Simulation summary

Ga₃PAs₂ [Imm2], shear strain of +3.38% between the [010] and [100] directions / GFN1-xTB (tight binding) / strain energy per atom 1.860 meV atom⁻¹ / τ_shear 0.763 GPa
PtZrTiS6, sheet / GLLB-SC / effective mass of electrons 1.22 m₀
TiSeN₂S [I4̄m2] / GGA-PBE / V/N 14.8 Å³/atom
TaAu₃S₂Te₂ [Cmm2], (010) plane strained biaxially by -0.8% / SCAN / hole eff. mass (directional harmonic avg.) 0.286 m₀ / strain energy per atom 0.996 meV atom⁻¹ / direction-averaged in-plane stress σip (positive for tension) -0.673 GPa
Al₆PAs₅ [Pm], (001) plane strained biaxially by -1.5% / HSE06@PBE / calculated VBM–CBM gap 1.88 eV
VZrO₄ [P3̄m1] / PBE+D3(BJ) / D_calc 4.511 g/cm^3 / average nearest-neighbor distance ⟨dNN⟩ 2.036 Å / a-axis lattice constant 3.126 Å / unit cell dimension c 8.968 Å / V-site bond length averaged over the 6 nearest neighbours 1.998 Å
ordered Si₀.₅Ge₀.₅ [P3m1] / r²SCAN / elastic stiffness c33 204.9 GPa / elastic stiffness c44 50.16 GPa / Poisson's ratio (Hill) 0.202 / Vickers hardness (empirical model) 9.547 GPa / vL (polycrystal) 6.568 km/s / isotropic aggregate VS 4.013 km/s
zinc telluride / WC / compression modulus 51 GPa [measured: bulk modulus = 50.6 GPa (zinc blende (ZnTe-I), powder, high-pressure XRD)]